{"formula": "hexagonal MoP", "sg": "P-6m2", "xc": "DFT (LDA)", "remark": "without LO-TO splitting", "highest zone-center phonon [cm-1]": 422, "lab value": "highest zone-centre phonon = 409 cm⁻¹ (single crystal, Raman at room temperature)"}
{"formula": "antiperovskite MgCCo3", "sg": "Pm-3m", "case": "moments aligned ferromagnetically", "xc": "DFT (LDA)", "density of states within about 0.4 eV of the Fermi level [states/eV per atom]": 0.952, "spin polarisation near the Fermi level [%]": -26.69, "largest spin moment on one atom [μB]": 0.348}
{"formula": "W3MoS2Se6", "case": "two-dimensional (2D) nanosheet, +2% in-plane biaxial strain", "xc": "r²SCAN+rVV10", "remark": "doubtful", "ionization potential [eV]": 5.72}
{"formula": "monoclinic Nb3Ta2ZrN6", "sg": "Cm", "case": "+1.5% [001] uniaxial strain, lateral dimensions fixed", "xc": "DFT-PBEsol", "density of states within about 0.4 eV of the Fermi level [states/eV per atom]": 0.280, "energy relative to the unstrained cell [meV/atom]": 4.326, "uniaxial stress, positive in tension [GPa]": 8.434}
{"formula": "CsAgO", "sg": "Cmcm", "xc": "DFT-PBEsol", "mean distance to the nearest neighbour [Å]": 2.340, "lattice constant a [Å]": 5.713, "lattice constant c [Å]": 5.511, "mean distance from the Ag site to its 2 nearest neighbours [Å]": 2.035}
{"formula": "trigonal ordered GaSe0.125S0.875", "sg": "P3m1", "case": "under 0.5 GPa pressure", "xc": "r²SCAN+D4", "calculated band gap [eV]": 1.71}
{"formula": "trigonal ordered W0.5Mo0.5N", "sg": "P3m1", "case": "(10-10)-plane biaxial strain: -3%", "xc": "PET-OMAD-S (machine-learned potential)", "volume [Å³/atom]": 11.4}
{"formula": "orthorhombic Zn2Be", "sg": "Amm2", "case": "(100)-plane biaxial strain: +0.5%", "xc": "DFT-PBE", "volume [Å³/atom]": 12.7}
{"formula": "hexagonal Hg3Mg3As2P", "sg": "P-6", "xc": "DFT-PBE", "formation energy [eV/atom]": -0.15}
{"formula": "orthorhombic HgZnCd4Mg2Te8", "sg": "Imm2", "case": "(001)-plane biaxial strain: +2%", "xc": "CHGNet 0.3.0 (machine-learned potential)", "volume [Å³/atom]": 35.1}
{"formula": "trigonal W2SSe2Te", "sg": "P3m1", "case": "P3m1 ordering, 17% unlike pairs", "xc": "r²SCAN+D3(BJ)", "remark": "doubtful: a label or description may not fit the structure that was computed", "energy relative to the P3m1 order with 22% unlike pairs [meV/atom]": -1.938}
{"formula": "GaBN2", "sg": "Pmm2", "xc": "rev-vdW-DF2", "remark": "doubtful", "hole mass (harmonic mean over directions) [m_e]": 0.720}
{"formula": "trigonal GaBPAs", "sg": "P3m1", "case": "(0001)-plane biaxial strain: -2.4%", "xc": "DFT (LDA)", "volume [Å³/atom]": 15.8}
{"formula": "rock-salt NaBr", "sg": "Fm-3m", "case": "-3.6% biaxial strain in the (001) plane", "xc": "CHGNet 0.3.0 (machine-learned potential)", "energy relative to the unstrained cell [meV/atom]": 8.648, "mean in-plane stress, positive in tension [GPa]": -1.322}
{"formula": "orthorhombic ReNbP", "sg": "Pnma", "xc": "DFT-PBE", "volume [Å³/atom]": 14.8}
{"formula": "NiSi2", "sg": "Fm-3m", "xc": "DFT-r2SCAN", "formation energy [eV/atom]": -0.35, "lab value": "formation enthalpy = -94.2 kJ/mol (298 K)"}
{"formula": "monoclinic IrLi2O3", "sg": "C2/m", "case": "uniaxial strain ∥ [001]: +2%", "xc": "DFT-PBEsol", "volume [Å³/atom]": 12.8}
{"formula": "rhombohedral Si5C3Ge2", "sg": "R3m", "xc": "PET-MAD-S 1.6 (machine-learned potential)", "bulk modulus [GPa]": 132}
{"formula": "monoclinic SnZnCu2SSe3", "sg": "Cm", "case": "(001)-plane biaxial strain: +3%", "xc": "PBE+D3", "energy relative to the unstrained cell [meV/atom]": 7.855, "mean in-plane stress, positive in tension [GPa]": 1.946}
{"formula": "YRh3C", "sg": "Pm-3m", "case": "+3% uniaxial strain along [111], other dimensions held", "xc": "DFT-PBE", "remark": "without LO-TO splitting", "highest zone-center phonon [cm-1]": 290}
{"formula": "hexagonal SrKCO3F", "sg": "P-6m2", "case": "biaxially strained by +2% in the (0001) plane, cell otherwise fixed", "xc": "DFT-PBE", "electron effective mass [m_e]": 0.61}
{"formula": "rhombohedral Al7Mo6", "sg": "R-3m", "case": "+1.6% [11-20] uniaxial strain, lateral dimensions fixed", "xc": "DFT-PBEsol", "density of states within about 0.4 eV of the Fermi level [states/eV per atom]": 0.573, "energy relative to the unstrained cell [meV/atom]": 3.587, "uniaxial stress, positive in tension [GPa]": 4.978}
{"formula": "trigonal SnSi3C2Ge2", "sg": "P3m1", "xc": "WC", "density of states within about 0.2 eV of the Fermi level [states/eV per atom]": 0.205}
{"formula": "tetragonal ordered InAs0.5Sb0.5", "sg": "P-4m2", "case": "in the In2PSb lattice", "xc": "PET-OMAD-S (machine-learned potential)", "shear modulus (Hill average) [GPa]": 21.56, "Young's modulus (Hill average) [GPa]": 57.85, "elastic constant C11 [GPa]": 96.83, "elastic constant C12 [GPa]": 33.47, "elastic constant C13 [GPa]": 52.04, "elastic constant C33 [GPa]": 79.22}
{"formula": "rhombohedral TiSnN2", "sg": "R-3m", "xc": "DFT-PBEsol", "formation energy [eV/atom]": -0.60}
{"formula": "Zr3InN4", "sg": "Pm-3m", "xc": "DFT-PBE", "volume [Å³/atom]": 12.5}
{"formula": "tetragonal TiPbO3", "sg": "P4mm", "case": "uniaxial strain ∥ [110]: -0.8%", "xc": "DFT-PBEsol", "remark": "without LO-TO splitting", "highest zone-center phonon [cm-1]": 671, "lab value": "unstrained TiPbO3 (tetragonal perovskite, P4mm): highest zone-centre phonon = 626.8 cm⁻¹ (ceramic, 300 K, unpolarised Raman)"}
{"formula": "Nb2CS MAX phase", "sg": "P63/mmc", "xc": "PET-OMAD-S (machine-learned potential)", "volume [Å³/atom]": 13.4}
{"formula": "trigonal HgCdMgS3", "sg": "P3m1", "xc": "r²SCAN+rVV10", "lowest optical phonon at the zone centre (negative if imaginary) [cm⁻¹]": 26.23}
{"formula": "alpha-Zr", "sg": "P63/mmc", "xc": "PW91", "resistivity times mean free path, ρλ (in the basal plane) [10⁻¹⁶ Ω m²]": 15.06, "resistivity times mean free path, ρλ (along c) [10⁻¹⁶ Ω m²]": 9.307}
{"formula": "cubic Ga4ZnCdO8", "sg": "F-43m", "xc": "GFN1-xTB (tight binding)", "longitudinal speed of sound in a polycrystal [km/s]": 4.676, "transverse speed of sound in a polycrystal [km/s]": 2.277, "elastic Debye temperature [K]": 333.7}
{"formula": "tetragonal NiCoFe2", "sg": "P4/mmm", "case": "(001)-plane biaxial strain: -0.75%", "xc": "DFT-PBE", "magnetic moment [μB/atom]": 1.98}